Computed values

| Formula | Space group | Case | Theory | Result | experimental value |
|---|---|---|---|---|---|
| cubic perovskite SrTiO3 | - | +2% (001) biaxial strain | PBEsol | volume 12.2 Å³/atom | unstrained SrTiO3 (Pm-3m): volume 11.91 Å³/atom (diffraction) |
| ordered Ga0.5Al0.5N | No. 156 | - | LAK | hole mass (harmonic mean over directions) 0.774 m_e | - |
| ordered Ge0.5Si0.5O2 | No. 187 | - | HSE06@PBE | calculated band gap 6.23 eV | - |
| Hf3W3C5 | No. 8 | (001) biaxial strain, ε∥ = +1.5%, ε⊥ = 0 | r2SCAN | mean distance to the nearest neighbour 2.128 Å; shortest distance from W to its first shell of neighbours 2.060 Å; longest distance from W to its first shell of neighbours 2.272 Å | - |